Simulation summary

SrPdZnSn2 in P4/nmm, (100) slab, film thickness 4.5 Å by r2SCAN => work function 3.90 eV
LaLu3Ni4Sn2 in Amm2 by r2SCAN => formation energy -0.56 eV per atom
CeNiSi4 in Cmcm by PBEsol (remark: doubtful: the average over energy may be far from the value at the Fermi level itself, and can even change the other way) => density of states within about 0.4 eV of the Fermi level 0.690 states/eV per atom
Hf3ZrS8 in R-3m, sheet, 1 layer by LDA => cleavage energy 0.20 J/m²
Cu4TiTe4 in I-42m, Te-site Bi, sublattice concentration 1/16 by PET-OMat-S (machine-learned potential) => substitution energy 1.53 eV
CuAl2Se4 in I-42m, (101) slab, film thickness 19.1 Å by HSE06 => calculated band gap 0.00 eV
ilmenite CdSnO3 in R-3, neutral missing Cd atom, 40-atom simulation cell by r2SCAN => net spin moment of the cell 2 μB, largest spin moment on one atom 0.186 μB
Sb2Se3 in P21/c, nanosheet, 2L by r2SCAN+D3(BJ) => ionization energy 5.42 eV; vs lab value: Sb2Se3 (orthorhombic, Pbnm setting, Pnma): ionisation energy 5.13 eV ((100) face, XPS valence band edge and secondary electron cut-off)
HfZrS2Se2, S-site Te (next to 2 Hf and 1 Zr) in a sheet, sublattice concentration 1/12 by EV93 => electron affinity 4.57 eV
CoPd4Al5 in P4/mmm, (101) slab, film thickness 8.7 Å by PBEsol => surface energy 2.06 J/m²
MAX-phase Ta2GaC, Ta-site La, sublattice concentration 1/16 by PBEsol => density of states within about 0.4 eV of the Fermi level 0.370 states/eV per atom
Ca3N2 in P-3m1, (11-20) surface, 5.8 Å film by HSEsol => electron affinity 2.17 eV